crystal & space group & case & theory & result & experiment \\
\hline
C₄H₆N₄O₃S₂ & P1̄, No. 2 & pressure: 2 GPa & r2SCAN+D3(BJ)-ATM & mean atomic volume 9.6 Å³ per atom & C4H6N4O3S2 (P-1) at ambient pressure: volume = 10.81 Å³/atom (100 K, diffraction) \\
C4H12Cl2PtS2 & P21/c & - & HSE06+D3 & effective mass of electrons 1.28 m_0 & - \\
MgVO3 & Cmcm & - & rSCAN & total magnetic moment per atom 0.20 μB per atom & - \\
antifluorite dimagnesium germanide & - & +1% strain applied along the [001] axis & mTASK & median optical excitation energy 4.382 eV & - \\